{"compound": "TiVC", "space_group": "R3m, #160", "method": "DFT (r2SCAN)", "E_form [eV per atom]": -0.63}
{"compound": "ZrSiC2", "space_group": "R3m", "method": "DFT (PBEsol)", "E_form [eV per atom]": 0.03}
{"compound": "stishovite (SiO2)", "method": "DFT (r2SCAN)", "remark": "doubtful: it includes the strain energy of another functional's geometry", "E_form [eV per atom]": -2.92, "expt.": "formation enthalpy -874.4 kJ/mol (stishovite, 298 K)"}
{"compound": "Hf2ZrTaN4", "space_group": "I-4m2, #119", "method": "DFT (r2SCAN)", "E_form [eV per atom]": -1.67}
{"compound": "Si2CSn", "space_group": "Fmm2, #42", "method": "DFT (PBE)", "E_form [eV per atom]": 0.39}
{"compound": "Li7Zn", "space_group": "P-6m2", "method": "DFT (PBEsol)", "E_form [eV per atom]": -0.03}
{"compound": "Zr2HfN3", "space_group": "P-3m1, #164", "method": "WC", "E_form [eV per atom]": -2.19}
{"compound": "TiTaNbAl5", "space_group": "P4/mmm, #123", "method": "DFT (PBEsol)", "E_form [eV per atom]": -0.34}
{"compound": "W7Ta", "space_group": "P-4m2, #115", "method": "DFT (LDA)", "remark": "doubtful: it includes the strain energy of another functional's geometry", "E_form [eV per atom]": 0.07}
{"compound": "ordered In0.75Al0.25P", "space_group": "P-4m2, #115", "method": "PET-OMAD-S (machine-learned potential)", "E_form [eV per atom]": -0.28}
{"compound": "L12 LaSn3", "space_group": "Pm-3m", "method": "DFT (PBEsol)", "E_form [eV per atom]": -0.66, "expt.": "formation enthalpy -243 kJ/mol (give or take 0.021, by direct calorimetry)"}
{"compound": "Pb2NH", "space_group": "R-3m, #166", "method": "DFT (PBEsol)", "E_form [eV per atom]": 0.47}